Calculations on InGa2Al3Sb6 [#156] with AM05 yield a cell volume per atom of 30.1 Å3/atom.
Calculations on Pt3SO5 [#146] with r2SCAN+D3(BJ) yield a cell volume per atom of 12.9 Å3/atom.
Calculations on NiAs-type PtSn [#194] (-1.5% biaxial strain parallel to (0001)) with r2SCAN yield a cell volume per atom of 19.9 Å3/atom. In the lab, unstrained PtSn (P63/mmc) shows a volume of 19.91 Å³/atom (diffraction).
Calculations on NbRuSi [#107] with TM yield a cell volume per atom of 14.3 Å3/atom.
Calculations on ZrTiAg [#107] (+2% axial strain in the [100] direction) with r2SCAN+D3(BJ) yield a cell volume per atom of 18.9 Å3/atom.
Calculations on Cd3SnS4 [#121] with r2SCAN yield a cell volume per atom of 27.3 Å3/atom.
Calculations on In2NAs [#156] (+3% biaxial strain parallel to (10-10)) with LDA yield a cell volume per atom of 21.5 Å3/atom.
With HSE06, we obtain for Ti2Ni [#139] a cell volume per atom of 14.4 Å3/atom. Experimentally, Ti2Ni (Fd-3m) has a volume of 15.11 Å³/atom (diffraction).
Calculations on CdSn3Te4 [#123] with r2SCAN yield a cell volume per atom of 31.2 Å3/atom.
With LDA, we obtain for PbSiGe6 [#82] a cell volume per atom of 23.1 Å3/atom.
Calculations on RbCdP [#194] with PET-OMAD-S (machine-learned potential) yield a cell volume per atom of 29.4 Å3/atom.
With mBEEF, we obtain for Ta2Zr2GeSi [P4mm] a cell volume per atom of 17.5 Å3/atom.
With r2SCAN+D3(BJ), we obtain for Hf4InGaC2 [#187] a cell volume per atom of 16.7 Å3/atom.
With r2SCAN, we obtain for La2InGe3Al4 [#38] a cell volume per atom of 21.5 Å3/atom.
Calculations on AuAg4 [#87] (at 2.5 gigapascals) with PET-OMat-S (machine-learned potential) yield a cell volume per atom of 17.4 Å3/atom.
With optB88-vdW, we obtain for Cs2CaTeS [Ima2] a cell volume per atom of 43.9 Å3/atom.